Simulation summary

We ran r²SCAN on Hf2RhZn [P4/mmm] and found that its volume is 17 Å^3/atom.
When BaAgInP2 [C2/m] is calculated with r²SCAN, the volume is 27 Å^3/atom.
When Li2Ta3N5 [C2/m] is calculated with PET-MAD-S 1.6 (machine-learned potential), the volume is 10 Å^3/atom.
We ran HSE06 on LiGaSSe [Cc] and found that its volume is 22 Å^3/atom.
When Pb6STe4Se [Cm] is calculated with MACE-MPA-0 (machine-learned potential), the volume is 33 Å^3/atom.
We ran PBEsol on Pd2Au2AgCu2 [C2/m] and found that its volume is 15 Å^3/atom.
We ran PBEsol on Mg2ZrSc5Ru4 [I4/mmm] and found that its volume is 19 Å^3/atom.
When LaNiCuGa [R3m] is calculated with PET-OMat-S (machine-learned potential), the volume is 19 Å^3/atom.
When Th2N2S [P-3m1] is calculated with r²SCAN, the volume is 19 Å^3/atom.
We ran WC on Ba2Mg2BiAsH2 [P21/m] and found that its volume is 24 Å^3/atom.
When Cu2GeSe3 [Cmc21] is calculated with MACE-MPA-0 (machine-learned potential), the volume is 22 Å^3/atom. When Cu2GeSe3 (Cc) is measured, the volume is 21.48 Å³/atom (293 K, diffraction).
When SnCd2HgSe4 [I-4] is calculated with r²SCAN, the volume is 31 Å^3/atom.
When La3ScO6 [R-3] is calculated with PBEsol, the volume is 16 Å^3/atom.
We ran LDA on YTiVIr2 [F222] and found that its volume is 18 Å^3/atom.
We ran PBEsol on Zr2FePd [P4/mmm] and found that its volume is 17 Å^3/atom.
We ran PET-MAD-S 1.6 (machine-learned potential) on ZrSSe [Pnma] and found that its volume is 22 Å^3/atom.
We ran PBEsol on MoSiGe [I4mm] and found that its volume is 14 Å^3/atom.
When CrFeCoGa [F-43m] is calculated with MACE-MPA-0 (machine-learned potential), the volume is 12 Å^3/atom.
When CoSi [C2/m] is calculated with BEEF-vdW, the volume is 12 Å^3/atom.
We ran r²SCAN on SrCaNH [Imma] and found that its volume is 18 Å^3/atom.
We ran r2SCAN+D3(BJ) on NaAgTeI6 [R3] and found that its volume is 37 Å^3/atom.
We ran r²SCAN on CaCoNiGe2 [I-4m2] and found that its volume is 16 Å^3/atom.
We ran HSE06 on In2AlGa5Sb2As6 [Fmm2] and found that its volume is 26 Å^3/atom.
We ran r²SCAN on BaFeO6I [P312] (remark: not the ground state) and found that its volume is 15 Å^3/atom.
When MnCoPdAu6 [Cm] is calculated with PBEsol, the volume is 16 Å^3/atom.
When Ta2Re3W2 [Cm] is calculated with r²SCAN, the volume is 16 Å^3/atom.
When Ga4NbVP2O16 [I-4] is calculated with PBEsol, the volume is 18 Å^3/atom.
We ran HSE06 on Na2ThF6 [P-31m] and found that its volume is 16 Å^3/atom.
When Mg3Hf2TaN6 [C2/m] is calculated with PBEsol, the volume is 11 Å^3/atom.
We ran rev-vdW-DF2 on Nb3S2 [I4/mmm] and found that its volume is 17 Å^3/atom.
When Sn2Ge2S6SeTe [Cm] is calculated with PBEsol, the volume is 22 Å^3/atom.
When GaAlBAs3 [Pm] is calculated with r²SCAN, the volume is 20 Å^3/atom.